crystal  symmetry  case  theory  remark  result  observed
YCu3O6  I41/a  -  r²SCAN  -  crystal density 5.54 g/cc; E_compound − E_competing phases 71 meV per atom; cohesive energy of the solid 4.71 eV per atom  -
Fe2Ga2Te5  Pmmn  -  r2SCAN+rVV10  -  V/N 29.2 A^3/atom  -
Mg6CoRu3  R32  -  r²SCAN  -  V/N 16.4 A^3/atom  -
Mo3Fe2C  P4132  -  r²SCAN  -  bulk elastic modulus 238 GPa  -
MgCo3Zn2  P3m1  -  r²SCAN  the magnetic order is undecided  magnetization M 0.91 Bohr magnetons per atom  -
La3PtBi2Sb  R3m  -  HSE06 with spin-orbit coupling  -  energy gap Eg from HSE06 with spin-orbit interaction 0.00 eV; E_inv (HSE06, negative for inverted bands) -0.20 eV  -
Ca2In5Bi  Pbam  -  r²SCAN  -  V/N 26.8 A^3/atom  -
(10-10) Ca2Si surface  P-62m  -  r²SCAN  -  surface energy 0.74 J/m²  -
(111) L21 Co2MnSi surface  -  -  r2SCAN+rVV10  -  surface energy 3.14 J/m²  -
Ba2RuNbO6  Pm-3m  double counting: fixed, bands: pbesol, kelvin: 600  PBEsol+DMFT at 600 K with a fixed double counting, paramagnetic  -  paramagnetic DMFT band gap 0.0 eV; DMFT mass renormalization 2.01; Sommerfeld constant per formula unit calculated within DMFT 17.5 mJ/(mol K²); maximum single-axis long-lived local moment of the paramagnetic phase from DMFT 0.73 μ_B; maximum instantaneous local moment along a single axis (DMFT) 1.55 μ_B  -
FeSeF7  P21  -  r2SCAN+U+rVV10  -  crystal density 3.23 g/cc; E_compound − E_competing phases 30 meV per atom  -
VWN3  Fddd  -  r²SCAN  -  magnetization M 0.00 Bohr magnetons per atom  -
(110) MnPdGa4 surface  I4/mmm  -  r²SCAN  -  vacuum work function 4.23 eV  -
NbMnAs  Pnma  -  r²SCAN  -  magnetization M 0.00 Bohr magnetons per atom  -
Mg2HfV  P4/nmm  -  r²SCAN  -  V/N 20.2 A^3/atom  -
CuFe3O6  Ia-3  -  r2SCAN+U  the magnetic order is undecided  magnetization M 0.00 Bohr magnetons per atom  -
(001) double perovskite Ca2ScSbO6 surface  -  -  r²SCAN  -  surface energy 1.39 J/m²  -
Cu6SnO8  Fm-3m  -  r2SCAN+U  -  V/N 12.8 A^3/atom  -
LaY2H6  Immm  -  r²SCAN  -  V/N 12.8 A^3/atom  -
SrO2  P1  -  r²SCAN  -  V/N 15.3 A^3/atom  SrO2 (I4/mmm): volume = 13.76 Å³/atom (diffraction)
YCuSi  P-6m2  no spin  r²SCAN  -  formation enthalpy -0.71 eV per atom  -
Cu6In  R-3  -  r²SCAN  -  crystal density 9.18 g/cc; E_compound − E_competing phases 37 meV per atom; cohesive energy of the solid 3.66 eV per atom; N(EF) 0.28 per eV per atom  -
Co3WN5  P3m1  -  r²SCAN  -  formation enthalpy -0.03 eV per atom  -
Ag6O(SeO3)2  R-3m  -  HSE06  -  formation enthalpy -0.34 eV per atom  -
Zr5Al3C2  P21/m  -  r²SCAN  -  formation enthalpy -0.71 eV per atom  -
BiPtAlSe4  C2/m  -  r2SCAN+rVV10  -  formation enthalpy -0.52 eV per atom  -
Co3Si5  C2/m  -  r²SCAN  -  crystal density 5.57 g/cc; E_compound − E_competing phases 138 meV per atom; cohesive energy of the solid 4.97 eV per atom; N(EF) 0.26 per eV per atom  -
defect stannite ZnGa2Se4  I-42m  -  r2SCAN+rVV10  -  formation enthalpy -0.75 eV per atom  -
Pd2HfO5  P2/m  without spin polarization  r²SCAN  -  calculated VBM–CBM gap 0.00 eV  -
Mg2CoH7  Fm-3m  -  r²SCAN  -  bulk elastic modulus 87 GPa  -
LaMn2SiC  Cmcm  -  r²SCAN  -  magnetization M 0.00 Bohr magnetons per atom  -
Ni2TeS  P-6m2  -  r2SCAN+rVV10  -  magnetization M 0.00 Bohr magnetons per atom  -